DFT results

formula; symmetry; system; observed; functional; remark; result
Ni4KP3; P4/mmm; -; -; PBEsol; -; "shear modulus G 33 GPa; Young's modulus E 86 GPa"
AlPr12Ge8Si3(001) surface; Amm2; -; -; r2SCAN; on the second side of (001); energy barrier for dissociating gaseous N2 on the surface (r²SCAN) 0.00 eV
Zn7Cu3Ni12RbTe2; P4/mmm; -; -; r2SCAN; -; "surface energy for the energetically favored orientation and termination 0.30 J m⁻²; Φ (lowest-energy face, lowest-energy termination) 1.56 eV"
Na2MoO3; P-1; -; -; r²SCAN+U; -; "calculated density 4.49 g/cm3; energy above the convex hull of competing phases 3 meV/atom"
silver niobate (AgNbO3); R-3; -; AgNbO3 (Pbcm): volume 12.15 Å³/atom (292 K, diffraction); r2SCAN; -; V/N 13.5 Å3/atom
ZrBa4Se6; R-3c; potassium-on-barium substitution; -; the study of a defect (r²SCAN, along one configuration coordinate); -; "acceptor-related photoluminescence bandwidth (room temperature) 0.39 eV; HR factor of the defect 27.6"
Hf2YRbO6; P21/c; -; -; r2SCAN; -; bulk modulus B0 105 GPa
Ir4K3P4(001) surface; I4/mmm; -; -; r²SCAN+rVV10; -; E_vac − EF 2.65 eV
V2ZrLa2N6; Ccce; -; -; r2SCAN; -; "calculated density 6.56 g/cm3; energy above the convex hull of competing phases 59 meV/atom; cohesive energy 6.20 eV/atom; DOS(EF) 0.38 per eV per atom"
AlGaLi2S4; I-4; -; -; HSE06; -; magnetization M 0.00 μ_B/atom
Th2PbO5; P4/nmm; nitrogen-on-oxygen substitution; -; r²SCAN+rVV10, against HSE06's band edges; -; "donor ionisation energy (EC − ED) 2.25 eV; acceptor CTL w.r.t. VBM 1.28 eV; N defect level depth (deepest level) 1.28 eV"
Co8Ta5Ti3Li3Si8; R3m; -; -; r2SCAN; -; magnetization M 0.00 μ_B/atom